Task: estimate the B3LYP result for O substituting for Se (site 1 of 2) in Pb7S2Se3Te2 [P-1] (1 in 6).
Answer: theoretical widest gap near the Fermi level 1.523 eV and theoretical gap between filled and empty levels 1.523 eV

Q: What does TM give for K4MnCl6 [Im-3m]?
A: The theoretical widest gap near the Fermi level is 2.655 eV and the theoretical gap between filled and empty levels is 2.655 eV.

Task: estimate the HSE06 result for the Al_In defect in ordered YSc1.5In0.5N3 [P4mm] (1 in 4).
Answer: theoretical widest gap near the Fermi level 1.233 eV and theoretical gap between filled and empty levels 1.233 eV

Task: estimate the PBE0 result for La3FeAl2O9 [P-3m1] (remark: doubtful).
Answer: theoretical widest gap near the Fermi level 4.376 eV

Q: What does AK13 give for the V_O⁰ defect (next to 1 Hf and 2 Zn) in Zn4HfSnO8 (zinc hafnium tin oxide) [P2/m] (28-atom cell)?
A: The theoretical widest gap near the Fermi level is 1.789 eV and the theoretical gap between filled and empty levels is 1.789 eV.

Task: estimate the PBEsol0 result for Cd3HgSe2Te2 [Pm].
Answer: theoretical widest gap near the Fermi level 1.044 eV and theoretical gap between filled and empty levels 1.044 eV

Q: What does r2SCAN+rVV10 give for the Rh_Si defect (site 2 of 2) in silicon diselenide [P21/c] (1 in 8)?
A: The theoretical widest gap near the Fermi level is 0.697 eV and the theoretical gap between filled and empty levels is 0.000 eV.
Experiment gives undoped SiSe2 (phase not stated) a band gap of 2.4 eV.

Task: estimate the HISS result for In3Ga3AlSb7 [P1].
Answer: theoretical widest gap near the Fermi level 1.092 eV and theoretical gap between filled and empty levels 1.092 eV

Q: What does LDA give for the Cl_Br⁰ defect in Sr3AsClBr2 [P4/mmm] (28-atom cell)?
A: The theoretical widest gap near the Fermi level is 1.623 eV and the theoretical gap between filled and empty levels is 1.623 eV.

Q: What does r²SCAN give for the V_Cu⁰ defect in BaCuBiTe3 (barium copper bismuth telluride) [P-1] (36-atom cell)?
A: The theoretical widest gap near the Fermi level is 0.905 eV and the theoretical gap between filled and empty levels is 0.000 eV.

Task: estimate the HSE06 result for the Li_Al defect in chalcopyrite silver aluminum telluride (1 in 8).
Answer: theoretical widest gap near the Fermi level 2.066 eV and theoretical gap between filled and empty levels 0.000 eV
Measurements on undoped AgAlTe2 (chalcopyrite, I-42d) find a band gap of 2.27 eV (300 K).

Q: What does HSE03 give for the V_Na⁰ defect (site 1 of 2) in Na2YInI6 (sodium yttrium indium iodide) [R3] (30-atom cell)?
A: The theoretical widest gap near the Fermi level is 2.183 eV, the theoretical gap between filled and empty levels is 0.536 eV, the net spin moment of the cell is 1 μB and the largest spin moment on one atom is 0.316 μB.

Task: estimate the HSEsol result for the Te_S defect in ordered Cd0.5Hg0.5S0.25Se0.75 [Pm] (1 in 4).
Answer: theoretical widest gap near the Fermi level 0.582 eV and theoretical gap between filled and empty levels 0.582 eV

Q: What does HSE06+D3(BJ) give for a neutral Se vacancy (site 3 of 3) in WMoSSe3 [P-6m2] (36-atom cell)?
A: The theoretical widest gap near the Fermi level is 0.820 eV and the theoretical gap between filled and empty levels is 0.820 eV.

Task: estimate the HSE06 result for S substituting for Te (site 1 of 2) in Cd5Se3Te2 [Cm] (1 in 6).
Answer: theoretical widest gap near the Fermi level 0.988 eV and theoretical gap between filled and empty levels 0.988 eV
In experiments on CdSe0.6Te0.4 (hexagonal, P63mc), the band gap is 1.55 eV (film, optical absorption).

Task: estimate the LDA result for the V_Na⁰ defect in CsNaHgS2 (cesium sodium mercury sulfide) [C2/m] (30-atom cell) (remark: doubtful: the moment doesn't fit the electron count, so bands are partly filled on this k-mesh).
Answer: theoretical widest gap near the Fermi level 2.068 eV and theoretical gap between filled and empty levels 0.000 eV

Task: estimate the HISS result for Pb2SO4F2 [C2/c].
Answer: theoretical widest gap near the Fermi level 5.668 eV and theoretical gap between filled and empty levels 5.668 eV

Q: What does r²SCAN give for the O_N defect in OsCd2C6N6 [P-31m] (1 in 18)?
A: The theoretical widest gap near the Fermi level is 2.893 eV and the theoretical gap between filled and empty levels is 0.000 eV.

Task: estimate the DD-r2SCANH result for the Ag_Mg defect in magnesium sulfate [Pmn21] (1 in 4).
Answer: theoretical widest gap near the Fermi level 4.715 eV, theoretical gap between filled and empty levels 4.442 eV, net spin moment of the cell 1 μB and largest spin moment on one atom 0.689 μB

Task: estimate the DSH result for Au substituting for Mg (site 2 of 3) in Mg3HgZn2S6 [Cm] (1 in 9).
Answer: theoretical widest gap near the Fermi level 1.804 eV, theoretical gap between filled and empty levels 1.392 eV, net spin moment of the cell 1 μB and largest spin moment on one atom 0.305 μB

Task: estimate the HSE06 result for Cu2HgSnS4 (copper mercury tin sulfide) [I-42m].
Answer: theoretical widest gap near the Fermi level 0.813 eV and theoretical gap between filled and empty levels 0.813 eV
In experiments on it, the band gap is 0.9 eV (powder, diffuse reflectance).

Q: What does HISS give for the Sn_Ge defect (next to 2 C and 2 Si) in Ge2Si7C [Imm2] (10% Sn)?
A: The theoretical widest gap near the Fermi level is 0.586 eV and the theoretical gap between filled and empty levels is 0.586 eV.

Q: What does PBEsol give for ordered Mg0.5Cd0.5Se0.25Te0.75 [R3m]?
A: The theoretical widest gap near the Fermi level is 1.110 eV and the theoretical gap between filled and empty levels is 1.110 eV.

Task: estimate the PBEsol result for Al4PAs2Sb [Amm2].
Answer: theoretical widest gap near the Fermi level 0.628 eV and theoretical gap between filled and empty levels 0.628 eV